{"formula": "rhombohedral CsCoCl3 (cesium cobalt trichloride)", "sg": "R-3m, #166", "xc": "DFT-PBEsol", "remark": "not the ground state; doubtful", "DOS near EF (about ±0.4 eV) [states/eV per atom]": 0.620, "spin polarisation of the electronic states near the Fermi level [%]": -80.24}
{"formula": "orthorhombic HfO2 (hafnia)", "sg": "Pbca, #61", "xc": "DFT-PBEsol", "volume per atom [Å³ per atom]": 12.8, "expt.": "volume 11.04 Å³/atom (diffraction)"}
{"formula": "NiAuZn2Ge2", "sg": "R3m", "xc": "PET-OMat-S (machine-learned potential)", "remark": "without LO-TO splitting", "highest-frequency Γ mode without LO–TO splitting [cm^-1]": 250}
{"formula": "rhombohedral AlBN2", "sg": "R3m, #160", "case": "+1% uniaxial strain along [0001], other dimensions held", "xc": "PBEsol+D3(BJ)", "calculated band gap [eV]": 2.95}
{"formula": "cubic Pt3Al", "sg": "Pm-3m, #221", "case": "-0.8% biaxial strain in the (001) plane", "xc": "DFT-PBEsol", "DOS near EF (about ±0.2 eV) [states/eV per atom]": 0.664, "average band velocity magnitude at EF [10⁵ m/s]": 3.876, "energy difference ΔE with respect to the unstrained lattice [meV/atom]": 2.248, "mean in-plane normal stress in the tension-positive convention [GPa]": -2.940}
{"formula": "Ti", "sg": "Im-3m", "xc": "GFN1-xTB (tight binding)", "volume per atom [Å³ per atom]": 17.8, "expt.": "volume 17.68 Å³/atom (298 K, diffraction)"}
{"formula": "tetragonal TiAl (titanium aluminide)", "sg": "P4/nmm, #129", "case": "+3% uniaxial strain along [110]", "xc": "DFT-PBEsol", "lattice parameter a [angstrom]": 2.970, "lattice parameter c [angstrom]": 7.344, "volumetric mass density [g/cm³]": 3.838, "mean nearest-neighbour distance [angstrom]": 2.729, "minimum first-shell distance around Ti [angstrom]": 2.729, "maximum distance from Ti to its first-shell neighbors [angstrom]": 2.970, "expt.": "unstrained TiAl (P4/mmm): density 3.8 g/cm³"}
{"formula": "rhombohedral Al2O3 (aluminum oxide)", "sg": "R-3, #148", "xc": "rigid-ion Morse (force field)", "bulk modulus B [GPa]": 237, "expt.": "Al2O3 (phase not stated): bulk modulus 252 GPa (300 K, isothermal)"}
{"formula": "cubic ZnSe (zinc selenide)", "sg": "Fm-3m, #225", "xc": "DFT-r2SCAN", "volume per atom [Å³ per atom]": 18.8, "expt.": "ZnSe (F-43m): volume 22.76 Å³/atom (diffraction)"}
{"formula": "orthorhombic KCoHfF7", "sg": "Cmcm, #63", "xc": "PBE+U", "net magnetic moment μ [μ_B/atom]": 0.30}
{"formula": "orthorhombic AgCuCd", "sg": "Imma, #74", "case": "+1.5% uniaxial strain along [001], other dimensions held", "xc": "DFT-PBEsol", "DOS near EF (about ±0.2 eV) [states/eV per atom]": 0.348, "energy difference ΔE with respect to the unstrained lattice [meV/atom]": 1.346, "longitudinal stress in uniaxial tension (+) or compression (−) [GPa]": 1.851}
{"formula": "orthorhombic Sc2InN3", "sg": "Immm, #71", "xc": "LAK", "remark": "doubtful", "hole effective mass (harmonic mean over directions) [m0]": 0.611}
{"formula": "orthorhombic ordered Sn0.5Ge1.5SiN4", "sg": "Imm2, #44", "xc": "DFT-PBE", "remark": "doubtful", "hole effective mass (harmonic mean over directions) [m0]": 0.948}
{"formula": "tetragonal LiFeP", "sg": "P4/nmm, #129", "case": "-1.5% uniaxial strain along [001]", "xc": "PET-MAD-S 1.6 (machine-learned potential)", "energy difference ΔE with respect to the unstrained lattice [meV/atom]": 0.978, "longitudinal stress in uniaxial tension (+) or compression (−) [GPa]": -1.605}
{"formula": "Ge2ZrHfO6", "sg": "P4/mmm", "xc": "MACE-MPA-0 (machine-learned potential)", "remark": "without LO-TO splitting", "highest-frequency Γ mode without LO–TO splitting [cm^-1]": 795}
{"formula": "CdCl2", "sg": "R-3m", "case": "+4.5% shear strain between [1-100] and [0001]", "xc": "rev-vdW-DF2", "lowest zone-center optical phonon frequency (negative if imaginary) [cm^-1]": 124.1}
{"formula": "monoclinic ordered Si0.5Ge2.5N4", "sg": "Pm, #6", "case": "-0.75% biaxial strain in the (001) plane", "xc": "DFT-r2SCAN", "lattice parameter a [angstrom]": 7.906, "b lattice parameter [angstrom]": 3.029, "lattice parameter c [angstrom]": 8.000, "volumetric mass density [g/cm³]": 5.014, "mean nearest-neighbour distance [angstrom]": 1.799, "minimum first-shell distance around N [angstrom]": 1.733}
{"formula": "hexagonal Hf2N2S", "sg": "P6_3/mmc, #194", "case": "-3% biaxial strain in the (0001) plane", "xc": "DFT-PBEsol", "hole effective mass (harmonic mean over directions) [m0]": 0.408, "energy difference ΔE with respect to the unstrained lattice [meV/atom]": 33.38, "mean in-plane normal stress in the tension-positive convention [GPa]": -13.30}
{"formula": "VFe2Al", "sg": "Fm-3m", "case": "-3% uniaxial strain along [001]", "xc": "DFT-PBEsol", "energy difference ΔE with respect to the unstrained lattice [meV/atom]": 12.88, "longitudinal stress in uniaxial tension (+) or compression (−) [GPa]": -12.54}
{"formula": "Na2MoO4", "sg": "Fd-3m", "case": "+1.5% biaxial strain in the (111) plane, other dimensions held", "xc": "DFT-PBE", "mean nearest-neighbour distance [angstrom]": 1.979, "minimum first-shell distance around Na [angstrom]": 2.446, "maximum distance from Na to its first-shell neighbors [angstrom]": 2.471}
{"formula": "L12 FeNi3", "sg": "Pm-3m, #221", "case": "+0.5% uniaxial strain along [001]", "xc": "EAM (force field)", "volume per atom [Å³ per atom]": 10.4, "expt.": "unstrained FeNi3 (Pm-3m): volume 11.14 Å³/atom (diffraction)"}
{"formula": "La2ScAlO6", "sg": "P4/mmm", "xc": "DFT-HSE06", "calculated band gap [eV]": 4.32}
{"formula": "B2 MgTl", "sg": "Pm-3m, #221", "case": "+1.5% biaxial strain in the (001) plane", "xc": "PET-MAD-S 1.6 (machine-learned potential)", "lowest zone-center optical phonon frequency (negative if imaginary) [cm^-1]": 141.4}
{"formula": "monoclinic ordered W0.5Mo0.5Se1.75Te0.25", "sg": "Pm, #6", "case": "-0.75% biaxial strain in the (100) plane", "xc": "HSE06@PBE", "calculated smallest direct gap [eV]": 1.613}